VTi2Si2 (No. 127), +0.5% uniaxial strain along [110] by HSE06 hybrid DFT → theoretical band gap 0.00 eV
HgMg3O4 (P-4m2) by optB88-vdW → lowest optical phonon at the zone centre (negative if imaginary) 32.23 cm⁻¹
MnBaSO (No. 11), +2% biaxial strain in the (010) plane, other dimensions held by r²SCAN+rVV10 → net moment 0.00 μB per atom
La2GaSi (Pmc21) by r²SCAN+SOC → density of states within about 0.2 eV of the Fermi level 0.894 states/eV per atom
BeCdGe2As4 (I-4) by r²SCAN+SOC → energy of formation -0.17 eV per atom
In3Na2Br2Cl3 (No. 8) by DFT (PBEsol) → transverse speed of sound in a polycrystal 1.278 km/s, elastic Debye temperature 139.9 K
Sr2Ir2AlSi (P4mm) by TM → density of states within about 0.2 eV of the Fermi level 0.501 states/eV per atom
Ba3MoO6 (C2/m), -1% biaxial strain in the (010) plane by r²SCAN+D3(BJ) → energy relative to the unstrained cell 1.823 meV/atom, mean in-plane stress, positive in tension -1.778 GPa
BeAg2SiO4 (I-4) by DFT (PBEsol) → volume 11.0 Å³ per atom
Ni3Pt (No. 166) by DFT (PBEsol) → density of states within about 0.4 eV of the Fermi level 1.520 states/eV per atom, spin polarisation near the Fermi level -49.37 %, highest zone-centre vibration of the computed cell 274.8 cm⁻¹, largest spin moment on one atom 0.663 μB
AlEr2La (No. 123) by MACE-MPA-0 (machine-learned potential) → volume 28.3 Å³ per atom
Mn2Pb2S3Te (No. 6) by HSE06 hybrid DFT (remark: not the ground state) → energy of formation -0.71 eV per atom
GeSn (No. 53), on the lattice of SiSn by r2SCAN meta-GGA → density of states within about 0.2 eV of the Fermi level 0.069 states/eV per atom
In2PdHf (No. 123) by DFT (PBEsol) → lowest optical phonon at the zone centre (negative if imaginary) 83.36 cm⁻¹, resistivity from phonons at 300 K (in the basal plane) 14.23 μΩ cm, resistivity from phonons at 300 K (along c) 13.42 μΩ cm, electron-phonon coupling constant λ 0.271, electrons' mean free path at 300 K 11.10 nm
ZnCsRbO2 (No. 107) by DFT (PBEsol) → theoretical smallest direct gap 2.045 eV
Pt2PdSrO6 (No. 65) by DFT (PBEsol) → density of states within about 0.2 eV of the Fermi level 0.183 states/eV per atom
TaHfC2 (No. 59) by DFT (PBEsol) → elastic Debye temperature 572.6 K
NiB4 (No. 166) by MACE-MPA-0 (machine-learned potential) → bulk modulus 225 GPa
Y3LaO6 (No. 8) by DFT (PBEsol) → static permittivity 22.2
Al3AgLa2CaGe2 (No. 38) by PET-OMat-S (machine-learned potential) → lowest optical phonon at the zone centre (negative if imaginary) 80.43 cm⁻¹
AgLi3Ba4P4 (No. 44) by MACE-MPA-0 (machine-learned potential) → bulk modulus 46 GPa
CaF2 (Pnma) by HSE06 hybrid DFT → theoretical smallest direct gap 9.832 eV [experiment: CaF2 (fluorite, Fm-3m): smallest direct gap 11.7 eV (single crystal, Γ15-Γ1 interband transition, above exciton peak, reflection spectra)]
GaPdBaSi2 (No. 107) by HSE06 hybrid DFT → volume 20.6 Å³ per atom
Mg4PtZnGe2 (P-6m2) by r2SCAN meta-GGA → density 5.686 g/cm³, mean distance to the nearest neighbour 2.687 Å, lattice constant a 4.427 Å, lattice constant c 8.655 Å, mean distance from the Zn site to its 11 nearest neighbours 2.844 Å
rock-salt BaTe (Fm-3m), +1.5% biaxial strain in the (001) plane by r2SCAN meta-GGA → volume 45.2 Å³ per atom [experiment: unstrained BaTe (Fm-3m): volume 42.62 Å³/atom (diffraction)]
Zr3HfC (No. 221) by MACE-MPA-0 (machine-learned potential) → lowest optical phonon at the zone centre (negative if imaginary) 72.98 cm⁻¹
AuRb2Cl (No. 123) by HSE06 hybrid DFT → energy of formation -1.10 eV per atom
anatase hafnium(IV) oxide, at 6 GPa by r2SCAN meta-GGA (remark: without LO-TO splitting) → top optical phonon 696 cm⁻¹ [experiment: HfO2 (monoclinic, P21/c) at ambient pressure: highest zone-centre phonon 774 cm⁻¹ (highest Raman-active mode, Raman spectroscopy)]
TeAsCl (No. 186), +2.4% uniaxial strain along [1-100] by rVV10 → lowest optical phonon at the zone centre (negative if imaginary) 26.97 cm⁻¹
Zn2Al2Ba (No. 139) by rev-vdW-DF2 → density of states within about 0.2 eV of the Fermi level 0.425 states/eV per atom
La4C3 (I-43d) by r2SCAN meta-GGA → volume 22.0 Å³ per atom
Cu4TiAgPt4 (No. 47), -4.5% biaxial strain in the (100) plane, other dimensions held by CHGNet 0.3.0 (machine-learned potential) → energy relative to the unstrained cell 80.18 meV/atom, mean in-plane stress, positive in tension -23.66 GPa